Computed values

Formula & Symmetry & System & Theory & Volume [Å³/atom] & experiment \\
\hline
MnCoFe6Pt2Ni6 & Cm, no. 8 & - & PBEsol & 12 & - \\
CaCd5Se6 & C2/m, no. 12 & - & PBEsol & 23 & - \\
C3H6N8 & P-1, no. 2 & under an applied pressure of 1 GPa & r2SCAN+D3(BJ) & 8 & C3H6N8 (P-1) at ambient pressure: volume = 8.57 Å³/atom (150 K, diffraction) \\
Zn2Pb3SnS6 & P3m1, no. 156 & - & PBEsol & 22 & - \\
PbRuO3 & Pnma, no. 62 & under an applied pressure of 6 GPa & PBEsol & 12 & - \\
FeIr6Cu & P4/mmm, no. 123 & - & PBEsol & 13 & - \\
wolframite indium tantalate & - & -0.5% (001) biaxial strain & PET-OMat-S (machine-learned potential) & 12 & unstrained InTaO4 (P2/c): volume = 11.98 Å³/atom (diffraction) \\
SiTe2 & Pa-3 & +1.6% uniaxial strain along [111] & PBEsol & 25 & - \\